DFT results

crystal	symmetry	system	method	remark	result	experiment
rhombohedral graphite (carbon)	-	-	DFT (LDA)	doubtful: it relaxed to a cell whose proportions differ from the given one's by over 8%	lowest optical phonon at the zone centre (negative if imaginary) 821.1 cm⁻¹	-
MgB2GeO6	R-3	-	DFT-PBEsol	-	elastic constant C13 69.81 GPa; elastic constant C33 216.6 GPa; elastic constant C44 69.45 GPa; Poisson's ratio (Hill average) 0.242; longitudinal speed of sound in a polycrystal 8.422 km/s; transverse speed of sound in a polycrystal 4.910 km/s	-
MgIn2SnAs4	I-42m	+1% biaxial strain in the (001) plane	DFT-PBEsol	-	lowest optical phonon at the zone centre (negative if imaginary) 54.19 cm⁻¹	-
magnesium orthosilicate (Mg2SiO4)	P-3m1	[11-20] axis strained by +3.6%, remaining dimensions unchanged	DFT-HSE06	-	theoretical band gap 6.42 eV	unstrained Mg2SiO4 (forsterite, Pnma): band gap = 8.4 eV (single crystal)
α-quartz germania	P3121	ε_[1-100] = -0.8%, uniaxial	DFT-PBEsol	-	lowest optical phonon at the zone centre (negative if imaginary) 114.4 cm⁻¹; mean electronic relative permittivity 3.216; long-wavelength refractive index (mean over directions) 1.793	unstrained GeO2 (P42/mnm): electronic permittivity = 4.1 (in the basal plane); unstrained GeO2 (quartz, P3121): refractive index = 1.735
AcCsF4	P4/mmm	-	SevenNet-l3i5 (machine-learned potential)	without LO-TO splitting	highest zone-center phonon 325 cm-1	-
LiBGeO4	I-4	-	G0W0+BSE	-	binding energy of the lowest direct exciton 1.091 eV; energy of the lowest bright exciton 7.767 eV; refractive index at 589 nm with excitons 1.671	refractive index = 1.6857 (at 589 nm, middle principal value)
Ag3Ni2Rh	P4/mmm	in the RhNi2Zn3 lattice	PBEsol+SOC	-	theoretical band gap 0.00 eV	-
LaCsTeSe	R3m	-	DFT-r2SCAN	doubtful	hole mass (harmonic mean over directions) 0.780 m_e	-
TaTi2ScO8	I-4m2	-	PET-OMat-S+D3(BJ) (machine-learned potential)	-	lowest optical phonon at the zone centre (negative if imaginary) 105.9 cm⁻¹	-
Mn2ZrO6	P-31m	at 2.5 GPa	DFT-r2SCAN	not the ground state; without LO-TO splitting	highest zone-center phonon 778 cm-1	-
rhodium diphosphide (RhP2)	P21/c	in the AgP2 lattice	DFT-r2SCAN	-	mean distance to the nearest neighbour 2.263 Å; mean distance from the Rh site to its 5 nearest neighbours 2.542 Å	-
PtSrO3	Imma	under biaxial strain of +2% in the (100) plane, other dimensions fixed	DFT-r2SCAN	-	lowest optical phonon at the zone centre (negative if imaginary) 94.26 cm⁻¹	-
B1 barium oxide	-	-	PET-OMat-S (machine-learned potential)	without LO-TO splitting	highest zone-center phonon 95 cm-1	highest zone-centre phonon = 146 cm⁻¹ (infrared TO mode)
MgSrS2O8	R-3	biaxially strained by +3% in the (0001) plane	HISS	-	theoretical band gap 9.13 eV	-
IrNaCs2F6	Fm-3m	-	PET-MAD-S 1.6 (machine-learned potential)	-	formation energy -2.56 eV/atom	-
CdHOBr	P63mc	+1.5% biaxial strain in the (0001) plane	DFT-PBEsol	without LO-TO splitting	highest zone-center phonon 3544 cm-1	-
WTaSi2C4	P3m1	-	SG4	-	volume 11.7 Å³/atom	-
RbKAuAs	P21/m	-	optB88-vdW	-	volume 31.4 Å³/atom	-
copper(II) hexafluorotitanate (CuTiF6)	Fm-3m	-	MS2	doubtful: it includes the strain energy of another functional's geometry	formation energy -2.59 eV/atom	-
VTi3CN3	P4mm	-	DFT-r2SCAN	-	density 5.483 g/cm³; mean distance to the nearest neighbour 2.071 Å; lattice constant a 2.987 Å; lattice constant c 8.440 Å; mean distance from the V site to its 6 nearest neighbours 2.106 Å	-
Mg3Ir2RhSi3	P-62m	-	DFT-r2SCAN	-	density of states within about 0.2 eV of the Fermi level 0.422 states/eV per atom	-
YLiTe2	P-3m1	-	DFT-r2SCAN	-	lattice constant a 4.305 Å; lattice constant c 7.160 Å; density 5.072 g/cm³; mean distance to the nearest neighbour 3.053 Å	-
chalcopyrite magnesium silicon nitride	I-42d	at 5 GPa	r²SCAN0	-	theoretical smallest direct gap 6.062 eV	MgSiN2 (Pna21): smallest direct gap = 6.35 eV (film, optical transmittance)
Zn7S2Te5	R3m	-	PET-MAD-S 1.6 (machine-learned potential)	-	bulk modulus 53 GPa	-
GaLaSe2	P21	-	PBE0	-	theoretical band gap 1.67 eV	-
Cd2SeTe	I-42d	at 1 GPa	bond-order (force field)	-	volume 29.9 Å³/atom	-
BiSbAlS4Br	Cm	-2.4% biaxial strain in the (001) plane	r²SCAN+D3(BJ)-ATM	-	energy relative to the unstrained cell 8.089 meV/atom; mean in-plane stress, positive in tension -2.299 GPa	-
AlIn3P3As	Pmm2	-	DFT-r2SCAN	-	volume 25.0 Å³/atom	-
BiInRb2Br5Cl	P1	-	DFT-PBEsol	-	bulk modulus 15 GPa	-
In2Ga2AsSbP2	Pm	at 1 GPa	DFT-r2SCAN	-	lowest optical phonon at the zone centre (negative if imaginary) 46.86 cm⁻¹	-
Al2Ga2BP5	R3m	under biaxial strain of +1.5% in the (10-10) plane, other dimensions fixed	DFT-PBEsol	doubtful	mean electronic relative permittivity 9.896; long-wavelength refractive index (mean over directions) 3.146	-